Simulation summary

* TlGa3AlP5 (R3m): r²SCAN length of lattice vector a 3.932 Å, unit-cell parameter c 48.41 Å, crystal density 4.576 g/cm3, average nearest-neighbour interatomic distance 2.378 Å
* Ti₃HfSi₄ (Pm): r²SCAN length of lattice vector a 6.608 Å, lattice constant b 3.668 Å, unit-cell parameter c 10.11 Å, crystal density 5.886 g/cm3, average nearest-neighbour interatomic distance 2.497 Å, angle between the a and c axes of the conventional cell 90.07 deg
* Fe₃ScCa₂O₈ (P4/mmm): PBE+U length of lattice vector a 3.792 Å, unit-cell parameter c 11.75 Å
* CdAs₂O₆ (P3̄1m): GGA-PBEsol length of lattice vector a 4.880 Å, unit-cell parameter c 4.889 Å, crystal density 5.899 g/cm3, average nearest-neighbour interatomic distance 1.902 Å, shortest As–neighbor distance in the first coordination shell 1.851 Å, maximum first-shell As–neighbour separation r_max 1.851 Å; vs expt.: a = 4.827, c = 4.866 Å (293 K, diffraction)
* In3PAs2 (Pmm2), +1% biaxial strain in the (001) plane: r²SCAN length of lattice vector a 4.316 Å, lattice constant b 12.95 Å, unit-cell parameter c 5.965 Å, crystal density 5.232 g/cm3, average nearest-neighbour interatomic distance 2.606 Å, shortest P–neighbor distance in the first coordination shell 2.577 Å
* CrNaO₂ (C2/m): GGA-PBE length of lattice vector a 5.136 Å, lattice constant b 3.018 Å, unit-cell parameter c 5.652 Å, crystal density 4.266 g/cm3, average nearest-neighbour interatomic distance 2.112 Å, angle between the a and c axes of the conventional cell 108.0 deg
* Al₂GaN₃ (Cmc2₁): GGA-PBEsol length of lattice vector a 3.137 Å, lattice constant b 16.28 Å, unit-cell parameter c 5.061 Å, crystal density 4.260 g/cm3, average nearest-neighbour interatomic distance 1.899 Å, shortest Ga–neighbor distance in the first coordination shell 1.939 Å
* MnP-type IrSi: GGA-PBEsol length of lattice vector a 5.533 Å, lattice constant b 3.243 Å, unit-cell parameter c 6.261 Å, crystal density 13.03 g/cm3, average nearest-neighbour interatomic distance 2.412 Å; vs expt.: a = 5.546 Å (powder, on the paper's own axes), density 13.1 g/cm³